First-principles data

Q: What does DFT-r2SCAN give for cubic VFe2Be [Fm-3m]?
A: The volume is 10.2 Å3/atom.

Task: estimate the DFT-r2SCAN result for rhombohedral KPd2Sn [R-3m].
Answer: volume 26.8 Å3/atom

Task: estimate the DFT-r2SCAN result for ZrFe3Ge2 [P63/mmc].
Answer: volume 14.6 Å3/atom

Task: estimate the DFT-r2SCAN result for tetragonal Ni7AsP2 [I4/mmm].
Answer: volume 11.5 Å3/atom

Task: estimate the r²SCAN+rVV10 result for monoclinic La2PtGe [P2_1/m].
Answer: volume 26.4 Å3/atom

Q: What does HSEsol give for Cs7NaPd4I24 [Cm]?
A: The volume is 40.1 Å3/atom.

Task: estimate the DFT-r2SCAN result for double perovskite Ca2LuNbO6.
Answer: volume 12.8 Å3/atom

Task: estimate the DFT-r2SCAN result for YIn(AsO4)2 [I-4m2].
Answer: volume 12.6 Å3/atom

Task: estimate the DFT-r2SCAN result for tetragonal ScPd5P [P4/mmm].
Answer: volume 15.3 Å3/atom

Q: What does DFT-PBEsol give for α-ThSi2-type lanthanum disilicide [I4_1/amd]?
A: The volume is 21.0 Å3/atom.

Task: estimate the r²SCAN+rVV10 result for rhombohedral Pd8RuSe15 [R3].
Answer: volume 19.7 Å3/atom

Task: estimate the DFT-r2SCAN result for hexagonal LaRh3Be2 [P6/mmm].
Answer: volume 14.7 Å3/atom

In the lab, SrAu2 (Imma) shows a volume of 24.15 Å³/atom (diffraction).
Task: estimate the r²SCAN+rVV10 result for orthorhombic SrAu2 [Imma].
Answer: volume 24.1 Å3/atom

Task: estimate the r²SCAN+rVV10 result for monoclinic LiBaPb11 [C2/m].
Answer: volume 31.1 Å3/atom

Q: What does r²SCAN+U give for monoclinic Li4Cr3Ti3Nb2O16 [Cm]?
A: The volume is 10.4 Å3/atom.

Q: What does r²SCAN+rVV10 give for monoclinic V2P3O10 [P2_1/m]?
A: The volume is 11.5 Å3/atom.

Task: estimate the r²SCAN+rVV10 result for orthorhombic Y4ZnTe3 [Cmcm].
Answer: volume 27.6 Å3/atom

Task: estimate the DFT (LDA) result for Hf2AlN MAX phase.
Answer: volume 15.1 Å3/atom

Task: estimate the DFT-r2SCAN result for W18Si36C [Pm] (no spin).
Answer: volume 13.3 Å3/atom

Q: What does r²SCAN+rVV10 give for La4SiTe3 [I4/mmm]?
A: The volume is 33.0 Å3/atom.

Experimentally, NaNbO3 (Pbcm) has a volume of 11.89 Å³/atom (diffraction).
Q: What does DFT-r2SCAN give for NaNbO3 [Pna21]?
A: The volume is 11.8 Å3/atom.

Task: estimate the r²SCAN+U result for triclinic Pb5Ti5O14 [P1].
Answer: volume 14.0 Å3/atom

Q: What does r²SCAN+D4 give for monoclinic CdZn7P8Se8S16 [C2]?
A: The volume is 21.4 Å3/atom.

In the lab, LaCuSe2 (P21/c) shows a volume of 23.06 Å³/atom (diffraction).
Task: estimate the DFT-r2SCAN result for trigonal LaCuSe2 [P3m1].
Answer: volume 25.6 Å3/atom

Q: What does DFT-r2SCAN give for hexagonal Ho5Ir3 [P6_3/mcm]?
A: The volume is 22.6 Å3/atom.

Q: What does r²SCAN+rVV10 give for Na2ReO3 [P21/m]?
A: The volume is 10.7 Å3/atom.

Q: What does r²SCAN+rVV10 give for D022-scandium trialuminide?
A: The volume is 17.5 Å3/atom.

Q: What does DFT-HSE06 give for orthorhombic TiTaN3 [Pnma]?
A: The volume is 9.7 Å3/atom.

Task: estimate the DFT-r2SCAN result for orthorhombic Sc2Ni2Hg [Cmmm].
Answer: volume 17.0 Å3/atom

Task: estimate the DFT-r2SCAN result for tetragonal Ti5NbMn4 [P4/mmm].
Answer: volume 14.4 Å3/atom

Task: estimate the DFT-r2SCAN result for hexagonal Hf3Ti2Al3 [P6_3/mcm].
Answer: volume 18.7 Å3/atom

Q: What does r²SCAN+rVV10 give for triclinic Ag8Hg16In7RhSe32 [P1] (no spin)?
A: The volume is 27.8 Å3/atom.